Computed values

We ran rSCAN on MnAl6 (space group Cmcm, #63) (+2.25% biaxial strain in the (001) plane) and found that its density of states N(E) averaged over approximately EF ± 0.4 eV is 0.322 states/eV per atom. We ran DFT (PBE) on Rh2Al5 (space group P6_3/mmc, #194) and found that its density of states N(E) averaged over approximately EF ± 0.4 eV is 0.174 states/eV per atom. When Co (space group Fm-3m) (spins ferromagnetic) is calculated with WC, the density of states N(E) averaged over approximately EF ± 0.4 eV is 1.086 states/eV per atom, the spin polarisation of the electronic states near the Fermi level is -69.26 % and the maximum site-projected spin moment is 1.667 Bohr magnetons. Experimentally, Co (cubic close-packed (fcc), nanocrystalline, Fm-3m) has an ordered moment of 1.8 μB (film, 21.6 nm, for Co, 300 K, SQUID magnetometry). When Ni4AlAs3 (space group P-3m1, #164) (P-3m1 order with 25% unlike pairs) is calculated with DFT (PBEsol), the density of states N(E) averaged over approximately EF ± 0.4 eV is 0.519 states/eV per atom and the energy difference ΔE with respect to the P-6m2 ordered configuration is 0.107 meV per atom. We ran DFT (PBEsol) on HfTa2C3 (space group C2/m, #12) and found that its density of states N(E) averaged over approximately EF ± 0.4 eV is 0.279 states/eV per atom. When In2Al4N3Sb3 (space group P3m1, #156) (at 6 GPa) is calculated with DFT-LDA, the density of states N(E) averaged over approximately EF ± 0.4 eV is 0.261 states/eV per atom. When ordered Ta0.5Nb0.5Mo2P3 (space group Cm, #8) is calculated with DFT (PBE) (remark: doubtful: the average over energy may be far from the value at the Fermi level itself, and can even change the other way), the density of states N(E) averaged over approximately EF ± 0.4 eV is 0.446 states/eV per atom. We ran DFT (PBEsol) on SrHfRu2Ge2 (space group Pmn21) (+2% uniaxial strain along [010]) and found that its density of states N(E) averaged over approximately EF ± 0.4 eV is 0.606 states/eV per atom. We ran r2SCAN meta-GGA on HfTa (space group I41/amd) and found that its density of states N(E) averaged over approximately EF ± 0.4 eV is 1.497 states/eV per atom. We ran DFT (PBEsol) on Si3Sb4 (space group P6_3/m, #176) and found that its density of states N(E) averaged over approximately EF ± 0.4 eV is 0.324 states/eV per atom. When NiAs-type MnSb (space group P63/mmc) (no spin) is calculated with DFT (PBE), the density of states N(E) averaged over approximately EF ± 0.4 eV is 1.111 states/eV per atom. We ran r2SCAN meta-GGA on Hf5N5O2 (space group C2/m) and found that its density of states N(E) averaged over approximately EF ± 0.4 eV is 0.105 states/eV per atom. When HfWTi2O8 (space group Pm, #6) (+0.5% biaxial strain in the (001) plane) is calculated with LAK (remark: doubtful), the density of states N(E) averaged over approximately EF ± 0.4 eV is 0.403 states/eV per atom. When Mn2PtGa (space group Pmmm, #47) is calculated with LDA (VWN), the density of states N(E) averaged over approximately EF ± 0.4 eV is 0.881 states/eV per atom and the maximum site-projected spin moment is 2.872 Bohr magnetons. We ran DFT-LDA on Ti4FeS8 (space group C2/m, #12) (at 10 GPa) and found that its density of states N(E) averaged over approximately EF ± 0.4 eV is 0.453 states/eV per atom. We ran DFT (PBEsol) on HfNbAlC (space group P63mc) and found that its density of states N(E) averaged over approximately EF ± 0.4 eV is 0.312 states/eV per atom. When In2CO (space group Fd-3m, #227) is calculated with DFT-LDA (remark: doubtful), the density of states N(E) averaged over approximately EF ± 0.4 eV is 0.239 states/eV per atom. When CaMgPt6O8 (space group Pm-3, #200) is calculated with r2SCAN meta-GGA, the density of states N(E) averaged over approximately EF ± 0.4 eV is 0.191 states/eV per atom. We ran BLYP on KZn13 (space group Fm-3c) and found that its density of states N(E) averaged over approximately EF ± 0.4 eV is 0.166 states/eV per atom. We ran DFT (PBEsol) on Mg14AgSb (space group P-6m2, #187) (+2% uniaxial strain along [0001], other dimensions held) and found that its density of states N(E) averaged over approximately EF ± 0.4 eV is 0.393 states/eV per atom, its elastic strain energy is 1.997 meV per atom and its uniaxial stress (tension positive) is 1.496 GPa. When HfNb5N6 (space group C2/m, #12) (-2.4% uniaxial strain along [100]) is calculated with r2SCAN meta-GGA, the density of states N(E) averaged over approximately EF ± 0.4 eV is 0.328 states/eV per atom. We ran r2SCAN meta-GGA on TiCrC2 (space group R-3m, #166) (remark: doubtful) and found that its density of states N(E) averaged over approximately EF ± 0.4 eV is 0.538 states/eV per atom. When Au3In5Sn3Sb (space group Amm2, #38) (-0.75% biaxial strain in the (001) plane) is calculated with DFT (PBE), the density of states N(E) averaged over approximately EF ± 0.4 eV is 0.418 states/eV per atom. We ran AM05 on Ni9Al3C (space group P4/mmm, #123) (at 6 GPa) and found that its density of states N(E) averaged over approximately EF ± 0.4 eV is 0.625 states/eV per atom. We ran DFT (PBEsol) on ordered Ti5Ge2.5Si0.5 (space group Amm2, #38) (+3% biaxial strain in the (100) plane) and found that its density of states N(E) averaged over approximately EF ± 0.4 eV is 0.734 states/eV per atom, its elastic strain energy is 29.93 meV per atom and its mean in-plane stress (negative in compression) is 9.857 GPa. We ran r2SCAN+SOC on La3Ta2N3O4 (space group I-4m2, #119) (-2.25% uniaxial strain along [110]) and found that its density of states N(E) averaged over approximately EF ± 0.4 eV is 0.250 states/eV per atom. When Sr4MoFe3O12 (space group P4/mmm) is calculated with DFT (PBE), the density of states N(E) averaged over approximately EF ± 0.4 eV is 0.292 states/eV per atom, the spin polarisation of the electronic states near the Fermi level is -34.00 % and the maximum site-projected spin moment is 3.235 Bohr magnetons. We ran DFT (PBEsol) on ordered Ta0.5Nb0.5O2 (space group P2_1/c, #14) and found that its density of states N(E) averaged over approximately EF ± 0.4 eV is 0.436 states/eV per atom. When Ag5Cu2Al5 (space group P3m1, #156) is calculated with DFT-LDA (remark: doubtful), the density of states N(E) averaged over approximately EF ± 0.4 eV is 0.350 states/eV per atom. We ran r2SCAN meta-GGA on NbSn2 (space group Fddd, #70) (+1% uniaxial strain along [010], other dimensions held) and found that its density of states N(E) averaged over approximately EF ± 0.4 eV is 0.475 states/eV per atom. We ran DFT (PBEsol) on ZrW5N6 (space group P-31m) and found that its density of states N(E) averaged over approximately EF ± 0.4 eV is 0.435 states/eV per atom. When ordered NbW0.5Mo0.5S4 (space group Pmm2, #25) (+3% biaxial strain in the (010) plane, other dimensions held) is calculated with DFT-LDA, the density of states N(E) averaged over approximately EF ± 0.4 eV is 0.411 states/eV per atom.